| Compound | Space group | System | experiment | Theory | Result |
|---|---|---|---|---|---|
| AgNbO3 (silver niobate) | R-3, #148 | - | - | PBE0 | net magnetic moment μ 0.0 Bohr magnetons per atom |
| Ca4IrN3 | P21/m | - | - | DFT-PBEsol | formation energy -0.8 eV atom⁻¹ |
| Na3PO4 | Pnma | - | Na3PO4 (P-421c): refractive index = 1.499 (at 589 nm, middle principal value) | HSE06, on the structure from r2SCAN+rVV10, of the electrons alone, at long wavelengths | HSE06 refractive index 1.452; HSE06-calculated refractive-index anisotropy Δn 0.005 |
| wurtzite gallium nitride | - | - | band gap = 3.4 eV (wurtzite, optical) | r2SCAN+rVV10 | calculated E_gap 2.4 eV |
| SrHg3 | P63/mmc | - | - | DFT-r2SCAN | average volume per atom 27 Å³ per atom |
| Al2RuCo | Fm-3m, #225 | - | - | phonons alone in PBEsol, at 300 K | electron MFP at 300 K 21.0 nm |
| PtAlGe | F-43m | - | - | DFT-r2SCAN | average volume per atom 17 Å³ per atom |
| spinel ZnGa2O4 | Fd-3m | temperature: 300, bands: hse06, carriers: holes, doping: 19 | - | perturbation theory (r2SCAN) | electronic dielectric constant supplied to AMSET 3.8 |
| BeMoTiGe | P21/m, #11 | - | - | DFT-r2SCAN | density 6.87 g/cm3; cohesive energy E_c 4.89 eV atom⁻¹; density of states at the Fermi level 0.286 per eV per atom |
| Sr2NI | R-3m | - | - | r2SCAN+rVV10 | formation energy -1.4 eV atom⁻¹ |
| ZrCu4In | F-43m | - | - | DFT-r2SCAN | density 8.75 g/cm3; signed distance to the hull of all other phases (positive above) 27 meV per atom; cohesive energy E_c 4.10 eV atom⁻¹; density of states at the Fermi level 0.53 per eV per atom |
| Hg6Er2Na | P6/mmm, #191 | - | - | PBEsol, Reuss's bound at 300 K | Reuss lower bound on the bulk modulus at T = 300 K from GGA-PBEsol 52.2 GPa |